First-principles data

HSE06+D3(BJ) gives SO2 [P21] a theoretical energy band gap of 4.01 eV.

As measured, SrCuO2 (Cmcm) at ambient pressure has a band gap of 1.42 eV (single crystal, 300 K, polarized absorption). DFT-PBEsol gives SrCuO2 [Cmcm] (at 15 GPa) a theoretical energy band gap of 0.00 eV.

DFT-HSE06 gives NbRu4Al3 [Cmmm] (-1.6% biaxial strain in the (100) plane) a theoretical energy band gap of 0.00 eV.

PBEsol+DMFT predicts that Ba2CaRuS6 [I4/m, No. 87] has a theoretical energy band gap of 0.00 eV.

As measured, Ta2Co (I4/mcm) has a band gap of 0 eV (C16, a metal, no gap). HSE12+SOC gives Ta2Co [I4/mcm, No. 140] a theoretical energy band gap of 0.00 eV.

DFT-PBEsol predicts that Y5Cu4Ga [P4/mmm] (at 4 GPa) has a theoretical energy band gap of 0.00 eV.

DFT-HSE06 gives MgZnGe [P63/mmc] a theoretical energy band gap of 0.00 eV.

MGGAC gives C10H7Sb3 [P-1, No. 2] a theoretical energy band gap of 1.21 eV.

DFT-HSE06 gives La3O8 [P-62m, No. 189] a theoretical energy band gap of 0.00 eV.

DFT-r2SCAN predicts that Pb5CdTe6 [P-3m1, No. 164] (P = 2 GPa) has a theoretical energy band gap of 0.72 eV.

AM05 predicts that Fe3Sn [P63/mmc, No. 194] (+1% strain applied along the [1-100] axis) has a theoretical energy band gap of 0.00 eV.

DFT-HSE06 gives MgHgGe2P4 [I-4] (-1.2% uniaxial strain along [001]) a theoretical energy band gap of 1.86 eV.

B3PW91 gives PbMg2Se2Te [Immm, No. 71] (+2.25% strain applied along the [001] axis) a theoretical energy band gap of 1.42 eV.

DFT-HSE06 predicts that Sc4Fe2O [I4/mmm, No. 139] has a theoretical energy band gap of 0.00 eV.

AM05 predicts that Mn4FePtPd4 [P4mm, No. 99] (lattice fixed to that of Mn4FePtNi4) has a theoretical energy band gap of 0.00 eV.

mBJ gives antiperovskite Sr3SnO (remark: doubtful: the gap is so narrow that the bands may be crossed or inverted) a theoretical energy band gap of 0.13 eV.